DFT results

Zr2InC MAX phase (space group P63/mmc) by DFT-LDA => average volume per atom 17 A^3/atom
Ge2SSe (space group #38) by rev-vdW-DF2 => formation enthalpy -0.3 eV/atom
AlInP2 (space group P3m1) by GGA-PBEsol => formation enthalpy -0.2 eV/atom
HfTaTiO6 (space group Imm2) by r2SCAN+rVV10 => spin polarization near the Fermi level 99.63 %, largest on-site spin moment 0.862 μB
Mg3ZnSi2O8 (space group #166) by MACE-MPA-0 (machine-learned potential) => elastic constant C44 96.90 GPa, ν_VRH 0.249, longitudinal sound speed in the polycrystalline material 8.744 km s⁻¹, speed of sound (shear waves, polycrystal) 5.051 km s⁻¹, elastic Debye temperature θD 778.6 K
D03 Cr3Al (space group #225) by GGA-PBE (remark: doubtful) => average volume per atom 13 A^3/atom
FePt2Cu (space group #47), -1% uniaxial deformation along [010] by GGA-PBEsol => DOS within ~0.4 eV of EF 0.736 states/eV per atom, largest on-site spin moment 3.069 μB, strain energy per atom 0.707 meV atom⁻¹, uniaxial tensile stress (negative in compression) -1.616 GPa
PtIn4 (space group #229) by GGA-PBEsol => formation enthalpy -0.1 eV/atom
Si2HfMo2N5 (space group #160) by PET-OMat-S (machine-learned potential) => formation enthalpy -0.5 eV/atom
delta′-niobium nitride (space group #194) by LAK => DOS within ~0.2 eV of EF 0.163 states/eV per atom, mean carrier speed at the Fermi energy 4.244 10⁵ m/s
TiMoS3 (space group #11) by HSE => theoretical Eg 0.0 eV
Ba2ZrSnO6 (space group #123) by GGA-PBEsol => theoretical minimum direct energy gap 2.927 eV; vs experimental value: BaZr0.5Sn0.5O3 (alloy, Pm-3m): band gap 4.2 eV (UV-vis diffuse reflectance at room temperature)
Cs3BrI2 (space group #12), 6 GPa by GGA-PBEsol (remark: doubtful) => hole eff. mass (directional harmonic avg.) 0.694 m_0
TiMo2ReS8 (space group #25), (010) in-plane biaxial strain of +1% by PBE+D3(BJ) => theoretical Eg 0.0 eV
Mg2ZnO3 (space group #164), (0001) in-plane biaxial strain of +3% by PET-OMat-S (machine-learned potential) => strain energy per atom 18.17 meV atom⁻¹, mean in-plane stress σ∥ (positive = tensile) 9.487 GPa
LiCaGaAs2 (space group #156), (0001) in-plane biaxial strain of -2.4% by GGA-PBEsol => theoretical Eg 0.0 eV
Ta3Nb3C2As4 (space group #164) by GGA-PBEsol => DOS within ~0.4 eV of EF 0.705 states/eV per atom
Mg2Ag3Zn (space group #166) by GGA-PBE => average volume per atom 19 A^3/atom
KLaO2 (space group #166), (10-10) in-plane biaxial strain of +3.6% by DFT-LDA => theoretical Eg 3.5 eV
HfZrN2F2 (space group #115), +1% uniaxial deformation along [110] by HSE06@PBE => theoretical Eg 5.1 eV
ZrIn (space group Pm-3m) by vdW-DF-cx => average volume per atom 22 A^3/atom
Ge2SiN4 (space group #9), (001) in-plane biaxial strain of -1% by GGA-PBEsol => longest Si bond length in the first coordination shell 1.774 Å, strain component in the direction normal to (001) 0.644 %
β-InSe (space group P63/mmc) by r2SCAN+rVV10 => elastic constant C13 11.93 GPa, elastic constant C33 34.79 GPa, elastic constant C44 8.97 GPa
Fe6NiPt (space group #123) by PET-OMat-S (machine-learned potential) (remark: doubtful: it relaxed to a cell whose proportions differ from the given one's by over 8%) => GH 49.10 GPa, aggregate Young's modulus Y (VRH) 131.4 GPa, elastic constant C11 187.9 GPa, elastic constant C12 84.98 GPa, elastic constant C13 129.1 GPa, elastic constant C33 159.5 GPa
Mo4GaTe8 (space group #216), (001) in-plane biaxial strain of +1% by PET-OMat-S (machine-learned potential) => strain energy per atom 1.874 meV atom⁻¹, mean in-plane stress σ∥ (positive = tensile) 1.074 GPa
TiZn2 (space group #139) by GGA-PBE => DOS within ~0.4 eV of EF 0.663 states/eV per atom
cuprite cuprous oxide, +1.5% uniaxial deformation along [111] by rigid-ion Morse (force field) => average volume per atom 13 A^3/atom; vs experimental value: unstrained Cu2O (Pn-3m): volume 12.97 Å³/atom (diffraction)
InSn (space group #194) by GGA-PBE => formation enthalpy 0.1 eV/atom
BaMgOTe (space group #160) by optB86b-vdW (remark: doubtful) => hole eff. mass (directional harmonic avg.) 0.402 m_0
CoAl3 (space group #123), +2.4% uniaxial deformation along [100] by RPBE => DOS within ~0.2 eV of EF 0.499 states/eV per atom, mean carrier speed at the Fermi energy 5.391 10⁵ m/s, strain energy per atom 4.454 meV atom⁻¹, uniaxial tensile stress (negative in compression) 3.680 GPa
ZrHfSiO6 (space group #3) by GGA-PBEsol => average volume per atom 21 A^3/atom
InGa3P3Sb (space group #25), +1.2% uniaxial deformation along [100] by GGA-PBE => theoretical Eg 0.0 eV